DFT results

HSE06 hybrid DFT predicts that Zr_Gd in RbGdTe₄ (space group P4/nbm, tetragonal) (substituted fraction x = 1/4) has a calculated maximum gap around the Fermi energy of 0.204 eV and a calculated highest occupied to lowest unoccupied eigenvalue gap of 0.000 eV.
r2SCAN meta-GGA predicts that N_O in β-CeZnPO (substituted fraction x = 1/8) (remark: doubtful: it includes the strain energy of another functional's geometry) has an energy of substitution of 3.1 eV.
PBEsol+DMFT gives the TiMnSb (010) surface (space group Pnma, orthorhombic) (7.6 Å thick film) a maximum dynamically screened moment of a d shell in the paramagnetic state of 3.580 μB and a maximum equal-time d-shell moment of 3.705 μB.
r2SCAN meta-GGA predicts that a (11-20) slab of CaLa₂P (slab thickness of about 8 Å, surface indexed in the ordered cell) has an E_vac − EF of 2.8 eV.
DFT (PBEsol) predicts that S_Cl in Cs₂CdSnCl₆ (space group Fm-3m, cubic) (substituted fraction x = 1/18) has an energy of substitution of 2.1 eV.
HSE06 hybrid DFT gives Pb_Sn in Mg₂Sn₂PAs₃ (space group C2, monoclinic) (substituted fraction x = 1/8) a calculated maximum gap around the Fermi energy of 1.256 eV and a calculated highest occupied to lowest unoccupied eigenvalue gap of 1.256 eV.
HSE06 hybrid DFT predicts that Cl_S (next to 2 Cu and 1 V) in RbCu₂VS₄ (space group Ama2, orthorhombic) (substituted fraction x = 1/16) has a calculated maximum gap around the Fermi energy of 2.015 eV, a calculated highest occupied to lowest unoccupied eigenvalue gap of 2.015 eV, a M_tot per cell of 1 μB and a maximum atom-resolved spin moment of 0.963 μB. In the lab, undoped RbCu2VS4 (Ama2) shows a band gap of 1.45 eV (optical measurement).
EV93 predicts that the TaPt₅ (100) surface (space group Cmmm, orthorhombic) (9.8 Å thick film) has an E_vac − EF of 4.5 eV.
r2SCAN meta-GGA gives the SrLa₅In₆ (001) surface (space group Immm, orthorhombic) (8.3 Å thick film) an E_vac − EF of 3.3 eV.
r2SCAN meta-GGA predicts that Au_Pt in L11 PtCu (space group R-3m, rhombohedral) (substituted fraction x = 1/16) has a near-Fermi-level density of states (DOS, window half-width ≈ 0.4 eV) of 0.457 states/eV per atom.
DFT-LDA gives a 2D form of Y₂GeCl₂ (space group R-3m, rhombohedral) (number of layers: 3) an ionisation energy of 4.6 eV.
HSE06 hybrid DFT gives the Au₈Ag₃Al₂ (010) surface (space group Cmmm, orthorhombic) (7.5 Å thick film) (remark: doubtful: it includes the strain energy of another functional's geometry) a surface formation energy of 1.1 J/m².
r2SCAN meta-GGA gives Ag_Sc× in Mg₂Sc₂Ag₃Zn (space group P-4m2, tetragonal) (32-atom supercell, elemental reference states) a formation enthalpy of 1.3 eV.
DFT (PBEsol) predicts that the (110) surface of SrLaAuGe (space group F-43m) (7.9 Å film) has a surface formation energy of 0.7 J/m².
HSE06 hybrid DFT gives Mo_Ta (3-fold site) in Ta₃InB₂ (space group P6₃/mmc, hexagonal) (substituted fraction x = 1/18) a near-Fermi-level density of states (DOS, window half-width ≈ 0.4 eV) of 0.234 states/eV per atom.
optB88-vdW gives the Ca₄AgCuN₂ (010) surface (space group Amm2, orthorhombic) (8.8 Å thick film) (remark: doubtful: it includes the strain energy of another functional's geometry) a surface formation energy of 1.2 J/m².
HSE06 hybrid DFT predicts that a neutral Te vacancy (site 1 of 2) in Y8SiBi3Te4 (space group R-3m) (32-atom cell) has a near-Fermi-level density of states (DOS, window half-width ≈ 0.4 eV) of 0.379 states/eV per atom.
r2SCAN+SOC gives Ta₂Ru₃IrAl₂ (space group P4mm, tetragonal) a near-Fermi-level density of states (DOS, window half-width ≈ 0.2 eV) of 0.469 states/eV per atom.
PET-MAD-S 1.6 (machine-learned potential) predicts that AgGa₃Al (space group P6₃mc, hexagonal) has a formation energy of 0.1 eV atom⁻¹.
HSE06+D3(BJ) predicts that a 2D form of ZrTaSn₂Se₈ (space group P2/m, monoclinic) (1-layer) has a near-Fermi-level density of states (DOS, window half-width ≈ 0.2 eV) of 0.125 states/eV per atom.
DFT (PBEsol) gives Pt substituting for Mn (4-fold site) in YMn7O12 (space group Im-3) (1 in 14) (remark: not the ground state) a unit-cell parameter a of 7.343 Å, a mean dopant–neighbour distance over the 4 closest atoms of 1.994 Å and a ΔV_atom/V_atom of 0.985 %.
HSE06 hybrid DFT predicts that Al_Sn (5-fold site) in Sr₂Rh₄ZnSn₃ (space group P-4m2, tetragonal) (doped with 16.7% aluminum) has a near-Fermi-level density of states (DOS, window half-width ≈ 0.4 eV) of 0.336 states/eV per atom.
HISS gives the PdCrO₄ (110) surface (space group I4₁md, tetragonal) (8.9 Å thick film) (remark: doubtful) an electron affinity of 6.5 eV.
PBEsol0 predicts that Te_S in Pb₄SSe₃ (space group P-1, triclinic) (substituted fraction x = 1/4) has a calculated maximum gap around the Fermi energy of 1.285 eV and a calculated highest occupied to lowest unoccupied eigenvalue gap of 1.285 eV.
HSE06 hybrid DFT gives Cu_In× in CuInTe₂ (space group R3m, rhombohedral) (28-atom supercell, elemental reference states) (remark: doubtful: it includes the strain energy of another functional's geometry) a formation enthalpy of 0.9 eV.
DFT-LDA gives Vac_Hf× (4-fold site) in ScHf₂NbO₈ (space group I-4, tetragonal) (24-atom supercell, elemental reference states) (remark: doubtful: it includes the strain energy of another functional's geometry) a formation enthalpy of 17.7 eV.
DFT (PBEsol) gives Fe_In in InGaZnO₄ (space group R3m, rhombohedral) (substituted fraction x = 1/4) a M_tot per cell of 5 μB and a maximum atom-resolved spin moment of 3.957 μB.
HSE06 hybrid DFT gives Vac_Ca× (site 1 of 2) in Ca₈As₅S (space group I-4, tetragonal) (28-atom simulation cell) a near-Fermi-level density of states (DOS, window half-width ≈ 0.4 eV) of 0.001 states/eV per atom.
MACE-MPA-0 (machine-learned potential) predicts that Sr₂Pb₂SiGe (space group Pmn2₁, orthorhombic) has a bulk modulus B of 38 GPa.
MACE-MPA-0 (machine-learned potential) gives S_Te in V₃Te₂ (space group I4/mmm, tetragonal) (substituted fraction x = 1/10) (remark: doubtful: it includes the strain energy of another functional's geometry) an energy of substitution of -1.1 eV.
MEAM (force field) gives the Ti₃Pt₅ (110) surface (space group P4/mmm, tetragonal) (11.7 Å thick film) a surface formation energy of 2.2 J/m².
r2SCAN meta-GGA gives the SrCrF₆ (11-20) surface (space group R-3m, rhombohedral) (7.1 Å thick film) a maximum atom-resolved spin moment of 1.942 μB.